HSE06 run on hexagonal MgSc6Sn (space group P-6m2, no. 187) finished: volume per atom = 24 Å³/atom
HSE06 run on Cd3S2Te (space group P63mc) finished: volume per atom = 29 Å³/atom
PBEsol run on triclinic Co2Ni2PdPt5Cu6 (space group P1, no. 1) finished: volume per atom = 13 Å³/atom
r2SCAN run on monoclinic GdCuAl4Ge2 (space group C2/m, no. 12) finished: volume per atom = 19 Å³/atom
r2SCAN run on orthorhombic Lu2SnGeO7 (space group Imma, no. 74) finished: volume per atom = 12 Å³/atom
MACE-MPA-0+D3(BJ) (machine-learned potential) run on monoclinic LiH3O2 (space group C2/m, no. 12) finished: volume per atom = 8 Å³/atom; vs experiment: volume 7.59 Å³/atom (diffraction)
PET-MAD-S 1.6 (machine-learned potential) run on cubic ordered Mg0.25Cd0.75Se (space group P-43m, no. 215) finished: volume per atom = 28 Å³/atom
PBEsol run on tetragonal FeCoPd4 (space group P4/mmm, no. 123) finished: volume per atom = 13 Å³/atom
r2SCAN run on orthorhombic ZrNi2Cu3 (space group Cmmm, no. 65) finished: volume per atom = 13 Å³/atom
PBEsol run on Co3IrAlGa3 (space group Pmmm) finished: volume per atom = 12 Å³/atom
PBEsol run on tetragonal Ti2TaNi (space group P4/mmm, no. 123) (remark: doubtful: it relaxed to a cell whose proportions differ from the given one's by over 8%) finished: volume per atom = 15 Å³/atom
PET-OMat-S (machine-learned potential) run on Au3Ag (space group P-6m2) finished: volume per atom = 18 Å³/atom
PET-MAD-S 1.6 (machine-learned potential) run on monoclinic Nb5Au (space group P2/m, no. 10) finished: volume per atom = 18 Å³/atom
PBEsol run on orthorhombic Nb4PdPt5 (space group Cmmm, no. 65) finished: volume per atom = 16 Å³/atom
PBEsol run on hexagonal VSn2 (space group P6222, no. 180) finished: volume per atom = 19 Å³/atom; vs experiment: VSn2 (Fddd): volume 20.24 Å³/atom (diffraction)
r2SCAN run on orthorhombic TaPtGe (space group Pnma, no. 62) finished: volume per atom = 16 Å³/atom
r2SCAN run on NbCo3NiAg (space group R3m) (remark: doubtful) finished: volume per atom = 13 Å³/atom
PBEsol run on rhombohedral ordered Hg0.6Zn0.4Te (space group R3m, no. 160) finished: volume per atom = 32 Å³/atom
PBEsol run on tetragonal CsVN2 (space group I41/amd, no. 141) finished: volume per atom = 18 Å³/atom
PBEsol+D3 run on wurtzite cadmium oxide finished: volume per atom = 16 Å³/atom; vs experiment: CdO (Fm-3m): volume 12.95 Å³/atom (diffraction)
PBEsol run on tetragonal Ni4CuAl5 (space group P4/mmm, no. 123) finished: volume per atom = 12 Å³/atom
PBEsol run on orthorhombic RuIrCo3 (space group Imm2, no. 44) finished: volume per atom = 12 Å³/atom
MACE-MPA-0 (machine-learned potential) run on trigonal Pb3SSe2 (space group P-3m1, no. 164) finished: volume per atom = 29 Å³/atom
SCAN+rVV10 run on tetragonal Ta2CrWN2 (space group P4mm, no. 99) finished: volume per atom = 12 Å³/atom
rVV10 run on orthorhombic AtCl3 (space group Cmc21, no. 36) finished: volume per atom = 31 Å³/atom
r2SCAN run on rhombohedral Ca2BiSb (space group R3m, no. 160) finished: volume per atom = 34 Å³/atom
PBEsol run on CaRhSb2 (space group P4/nmm) finished: volume per atom = 23 Å³/atom
r2SCAN run on monoclinic Ba6Se5 (space group C2/m, no. 12) finished: volume per atom = 40 Å³/atom
PBEsol run on monoclinic NbMoAs4 (space group P2/m, no. 10) finished: volume per atom = 17 Å³/atom
MACE-MPA-0 (machine-learned potential) run on monoclinic CoCu4NiAl6 (space group P2/m, no. 10) finished: volume per atom = 13 Å³/atom
r2SCAN run on PdCu2Au4 (space group P4/mmm) finished: volume per atom = 16 Å³/atom
MACE-MPA-0 (machine-learned potential) run on tetragonal FeAu4Zn3 (space group P4/mmm, no. 123) finished: volume per atom = 16 Å³/atom